Within vdW-DF-cx, an As1 Na1 Zn1(100) slab [P4/nmm] (4.1 Å thick film) is found to have an IP of 3.15 eV.
Within PBE, a freestanding sheet of Mo1 S4 W1 [Pm] (1L) is found to have an IP of 5.80 eV.
Within PBE, an O2 Pb1 Sn1(110) slab [Imma] (5.9 Å thick film) is found to have an IP of 4.43 eV.
A freestanding sheet of kawazulite (Bi2Te2Se) (1L) was studied in r²SCAN, where its IP equals 5.64 eV.
an As1 In3 P2(100) slab [I-4m2] (8.5 Å thick film) was studied in PBE+D3(BJ), where its IP equals 5.08 eV.
Within HSE06, a freestanding sheet of S3 Sb2 [R-3m] (1L) is found to have an IP of 6.11 eV.
As measured, Sb2Se3 (orthorhombic, Pbnm setting, Pnma) has an ionisation energy of 5.13 eV ((100) face, XPS valence band edge and secondary electron cut-off). A sheet of orthorhombic Sb2Se3 [Pnma] (1 layer) was studied in rev-vdW-DF2, where its IP equals 5.40 eV.
Within HSE06@PBE, a freestanding sheet of Mo1 S1 Se1 [P6_3mc] (2-layer-thick film) (remark: doubtful) is found to have an IP of 6.02 eV.